compound  space group  system  theory  remark  highest zone-center phonon frequency [cm⁻¹]  expt.
NaYSe₂  R-3m  -  DFT-PBEsol  without LO-TO splitting  218  -
WNb  Pm-3m  -  PET-OMat-S (machine-learned potential)  without LO-TO splitting  229  -
rutile MgF₂  -  under uniaxial strain of +1% in the [001] direction  DFT-PBEsol  without LO-TO splitting  505  unstrained MgF2 (P42/mnm): highest zone-centre phonon = 515 cm⁻¹ (polarized Raman scattering at room temperature)
ScMg₄  I4/m  -  PET-OMAD-S (machine-learned potential)  without LO-TO splitting  253  -
LuNbO₄  I4₁/amd  -  DFT-PBEsol  without LO-TO splitting  907  -
KZnSb  P-6m2  -  DFT-PBEsol  without LO-TO splitting  211  -
CaTiO3  R-3  -  PET-OMAD-S (machine-learned potential)  without LO-TO splitting  681  -
B1 CdO  -  -  SevenNet-0 (machine-learned potential)  without LO-TO splitting  238  highest zone-centre phonon = 262 cm⁻¹ (rocksalt, infrared measurements)
LiHgN  F-43m  -  PET-OMAD-S (machine-learned potential)  without LO-TO splitting  287  -
TaNbC2  P4/mmm  -  DFT-PBE  without LO-TO splitting  596  -
MgZnO2  P3m1  +4.5% uniaxial strain along [0001]  DFT-PBEsol  without LO-TO splitting  521  -
AgAl₃  Pm-3m  -  PET-OMAD-S (machine-learned potential)  without LO-TO splitting  274  -
CaBe2Sb2  P-3m1  -  PET-MAD-S 1.6 (machine-learned potential)  without LO-TO splitting  394  -
L12 ScPt₃  -  -  PET-MAD-S 1.6 (machine-learned potential)  without LO-TO splitting  212  -
InGaPAs  R3m  -  PET-OMAD-S (machine-learned potential)  without LO-TO splitting  336  -
Ti₂CuAl  P4/mmm  -  DFT-PBEsol  without LO-TO splitting  318  -